PBEsol gives ZnAl2S4 (space group Fd-3m) a density of 3.313 g/cm³, a mean distance to the nearest neighbour of 2.343 Å, a lattice constant a of 9.976 Å and a mean distance from the Al site to its 6 nearest neighbours of 2.406 Å. Measurements on it find a density of 3.29 g/cm³ (spinel, X-ray density) and a = 9.968 Å (spinel). r2SCAN predicts that InB2PAs2 (space group P3m1) has a density of 5.061 g/cm³, a mean distance to the nearest neighbour of 2.106 Å, a lattice constant a of 3.620 Å, a lattice constant c of 9.175 Å and a mean distance from the In site to its 4 nearest neighbours of 2.470 Å. PBEsol predicts that CsCl-type RhIn has a density of 11.13 g/cm³, a mean distance to the nearest neighbour of 2.763 Å, a lattice constant a of 3.190 Å and a mean distance from the Rh site to its 8 nearest neighbours of 2.763 Å. When it is measured, a = 3.196 Å (diffraction). PBEsol predicts that Rb2CaSnIBr5 (space group Pmmm) has a density of 3.703 g/cm³, a mean distance to the nearest neighbour of 3.088 Å, a lattice constant a of 5.676 Å, a lattice constant b of 5.936 Å, a lattice constant c of 11.40 Å and a mean distance from the Ca site to its 6 nearest neighbours of 2.876 Å.